Calculated properties

Calculations on ordered Mg₀.₅Cd₀.₅S (I4₁/amd, No. 141) with HSE06 yield an energy of formation of -1.10 eV/atom.
Calculations on Ti2CoIn (F-43m) with PBEsol+SOC yield a net moment of 0.50 μB/atom.
Calculations on CsK₂Al₃Bi₃H₃ (R3, No. 146) with PBEsol yield a longitudinal speed of sound in a polycrystal of 3.038 km/s, a transverse speed of sound in a polycrystal of 1.770 km/s and an elastic Debye temperature of 194.6 K.
With HSE06, we obtain for Mg₆SeTe₅ (R3, No. 146) a volume of 32.4 Å³/atom.
Calculations on AgNi₂In (P6₃/mmc, No. 194) with LDA (remark: doubtful: the average over energy may be far from the value at the Fermi level itself, and can even change the other way) yield a density of states within about 0.2 eV of the Fermi level of 0.656 states/eV per atom.
Calculations on WCrB₂ (Amm2, No. 38) with PBEsol yield a calculated band gap of 0.00 eV.
Calculations on CaNiPd (Imma, No. 74) with PBEsol yield a longitudinal speed of sound in a polycrystal of 4.967 km/s, a transverse speed of sound in a polycrystal of 2.605 km/s and an elastic Debye temperature of 340.6 K.
Experimentally, GaP (F-43m) at ambient pressure has a density of 4.1297 g/cm³ (single crystal, 300 K). Experimentally, GaP (P63mc) has a = 3.839, c = 6.34 Å (nanostructure, powder X-ray diffraction). With r²SCAN, we obtain for hexagonal GaP (pressure: 1 GPa) a lattice constant a of 3.828 Å, a lattice constant c of 6.314 Å, a density of 4.174 g/cm³, a mean distance to the nearest neighbour of 2.349 Å, a shortest distance from Ga to its first shell of neighbours of 2.349 Å and a longest distance from Ga to its first shell of neighbours of 2.360 Å.